Formula, Space group, Functional, Remark, Calculated bandgap energy [eV], measured
BiCuS, "Pnma, orthorhombic", HSE06, without spin-orbit coupling, 0.41, -
CdZnSeS, "R3m, rhombohedral", HSE06+D3, -, 2.29, "Cd0.5Zn0.5S0.5Se0.5 (wurtzite, P63mc): band gap 2.43 eV (film, 300 K, optical transmission)"
Mg3HgTe4, "I-42m, tetragonal", HSE06, -, 2.30, -
LaWN3, R3c, HSE06, -, 2.08, band gap 1.2 eV (powder)
NaCl-type scandium bismuthide, -, PBEsol, -, 0.00, -
Cd5SeS4, "R3m, rhombohedral", HSE06, -, 1.68, -
NaCaTiTaO6, "Pc, monoclinic", HSE06, -, 4.11, -
Ba3ThTe7, "Imm2, orthorhombic", HSE06, -, 0.74, -
Zn3TeS2, "Cc, monoclinic", r2SCANh, -, 2.65, -
ScSbSe3, "P21/m, monoclinic", r2SCAN+D4, -, 0.82, -
Aurivillius-phase calcium bismuth niobate, -, HSE06, -, 4.02, band gap 3.46 eV (orthorhombic)
rhombohedral antimony selenide, "R-3m, rhombohedral", HSE06 with spin-orbit coupling, -, 0.19, Sb2Se3 (Pnma): band gap 1.15 eV
elpasolite Cs2NaTmCl6, -, HSE06, 4f levels left out, 6.79, -
SrCaLaBiO6, "P21, monoclinic", r2SCANh, -, 3.92, -
TlLaF4, "P4/mmm, tetragonal", HSE06, -, 5.08, -
Ca3Si9B36C, R3m, r²SCAN, -, 1.87, -
ZnAlAsSe, Pmm2, HSE06, -, 1.91, -
α-neodymium(III) sulfide, -, HSE06, 4f levels left out, 1.53, Nd2S3 (phase not stated): band gap 2.7 eV
LaMg2Ni9, R-3m, r²SCAN, -, 0.00, -
Ag2Al2Se3S, "C2, monoclinic", HSE06, -, 2.49, -
Y5CuTe4, "C2/m, monoclinic", HSE06, -, 0.00, -
Th4CN3, "I4/mmm, tetragonal", r²SCAN, -, 0.00, -
CaCdO2, "R-3m, rhombohedral", HSE06, -, 3.36, "Cd0.5Ca0.5O (alloy, Fm-3m): optical gap 2.83 eV"
Zn4TeS3, "P-43m, cubic", DD-r2SCANH with spin-orbit coupling, -, 2.58, -